Calculations on Ca4SbS2Cl (I4/mmm) (on the lattice of Ca4AsS2Cl) with OFR2 yield a calculated band gap of 1.11 eV.
With GW (G0W0@HSE06), we obtain for MgZn2O3 (P3m1) a calculated smallest direct gap of 3.718 eV. Experimentally, MgZn2O3 (alloy, P63mc) has a band gap of 3.99 eV (film, optical transmission).
With DFT-PBEsol, we obtain for Ge2N2O (Cmc21) (-1% strain applied along the [010] axis) a calculated smallest direct gap of 2.953 eV.
Calculations on TaRu4Ge3 (I4/mmm) with PET-OMat-S (machine-learned potential) yield a formation energy of -0.27 eV/atom.
Calculations on Ti2WRu3Si3 (Amm2) with DFT (r2SCAN) yield a formation energy of -0.67 eV/atom.
With DFT (r2SCAN), we obtain for monoclinic hafnium oxide (+1.5% shear deformation between [010] and [001]) a mean electron effective mass of 1.38 m_e.
With MACE-MPA-0 (machine-learned potential), we obtain for CuMnS2 (P63/mmc) a shear modulus (Hill average) of 31.38 GPa, a Young's modulus (Hill average) of 80.84 GPa, an elastic constant C11 of 80.82 GPa, an elastic constant C12 of 22.30 GPa, an elastic constant C13 of 49.89 GPa and an elastic constant C33 of 275.5 GPa.
Calculations on Rb2GeClBr3 (Immm) (constrained to the Cs2GeClBr3 lattice) with hybrid DFT (HSE06) yield an onset of strong absorption (10 per μm) of 2.353 eV, a refractive index at 589 nm of 2.307, a refractive index at 193 nm of 1.323 and an extinction coefficient at 193 nm of 0.690.
Calculations on Ba3Ga2O6 (R-3c) with hybrid DFT (HSE06) yield a formation energy of -2.39 eV/atom.
With PET-OMat-S (machine-learned potential), we obtain for TiCo (Pm-3m) (-1.2% strain applied along the [111] axis) an energy relative to the unstrained cell of 1.089 meV/atom and a uniaxial stress, positive in tension of -2.186 GPa.
With PET-OMat-S (machine-learned potential), we obtain for KLuTe4 (P4/nbm) a bulk modulus of 26 GPa.
With DFT-PBEsol, we obtain for Mg4Au3Sn (R-3m) a volume of 18.5 Å³/atom.
With SevenNet-l3i5 (machine-learned potential), we obtain for antiperovskite Ca3SnO (-1.5% equibiaxial strain in (110)) an energy relative to the unstrained cell of 3.739 meV/atom and a mean in-plane stress, positive in tension of -1.790 GPa.
With DFT-PBEsol, we obtain for Ca3Au2Zn2Sb4 (P-3m1) a density of states within about 0.4 eV of the Fermi level of 0.140 states/eV per atom.
With hybrid DFT (HSE06), we obtain for calcium orthostannate (Ca2SnO4) (I4/mmm) a formation energy of -2.43 eV/atom.
With r2SCAN+rVV10, we obtain for Ti4HfSiN2 (P-6m2) a density of states within about 0.2 eV of the Fermi level of 0.602 states/eV per atom.
Calculations on Ti2NbMn3 (P4/mmm) (-1.5% strain applied along the [001] axis) with DFT-PBEsol yield a density of states within about 0.2 eV of the Fermi level of 0.873 states/eV per atom, an energy relative to the unstrained cell of 3.074 meV/atom and a uniaxial stress, positive in tension of -4.997 GPa.
With DFT-PBEsol, we obtain for Lu3Co2Zn (P4/mmm) an elastic constant C13 of 61.11 GPa, an elastic constant C33 of 151.4 GPa, an elastic constant C44 of 51.03 GPa, a largest spin moment on one atom of 0.466 μB, a Poisson's ratio (Hill average) of 0.267 and a longitudinal speed of sound in a polycrystal of 3.858 km/s.
With DFT-PBEsol, we obtain for Pd9NiAg2 (P4/mmm) a density of states within about 0.4 eV of the Fermi level of 1.266 states/eV per atom, a spin polarisation near the Fermi level of -20.77 % and a largest spin moment on one atom of 0.815 μB.
With MACE-MPA-0 (machine-learned potential), we obtain for NbZr3SnO10 (R3m) a volume of 11.6 Å³/atom.
Calculations on Hf5Cr2N3 (R-3m) with DFT (r2SCAN) yield a volume of 14.7 Å³/atom.
With DFT (r2SCAN), we obtain for BeHg4S5 (R3m) a formation energy of -0.30 eV/atom.
Calculations on Co4Pd5PtNi2 (P1) (P1 atomic arrangement with 25% mixed pairs) with r2SCAN+rVV10 yield a density of states within about 0.4 eV of the Fermi level of 0.844 states/eV per atom, a spin polarisation near the Fermi level of -64.78 % and a largest spin moment on one atom of 2.181 μB.
Calculations on W2MoSiC4 (P3m1) with PET-OMat-S (machine-learned potential) yield a volume of 12.2 Å³/atom.